B1WC run on hexagonal nickel molybdenum oxide Ni2Mo3O8 (space group No. 186), substitutional Au on the Ni site (Au_Ni) (6-fold site), substitution level 1/4 (remark: doubtful: the moment doesn't fit the electron count, so bands are partly filled on this k-mesh) finished: theoretical max. energy gap near E_F = 0.500 eV, theoretical HOMO-LUMO energy gap ΔE_HL = 0.000 eV, total magnetic moment per cell = 6.778 Bohr magnetons, highest spin magnetic moment among all atomic sites = 1.687 Bohr magnetons; vs experiment: undoped Ni2Mo3O8 (polar hexagonal A2Mo3O8 (kamiokite type), P63mc): band gap = 1.7 eV (single crystal, optical transmittance)
MACE-MPA-0 (machine-learned potential) run on tetragonal Sc-Hf-Ru-Co compound ScHfRuCo (space group No. 99), (1 1 0) surface, 4.5 Å thick film finished: specific surface energy = 1.7 J/m²
GGA-PBEsol run on trigonal cesium lithium mercury fluoride CsLiHgF6 (space group No. 149) finished: V/N = 19 Å^3/atom
r²SCAN run on trigonal ordered Mg0.5Zn1.5Y (space group No. 164) finished: lattice constant a = 4.876 angstrom, lattice parameter c = 12.09 angstrom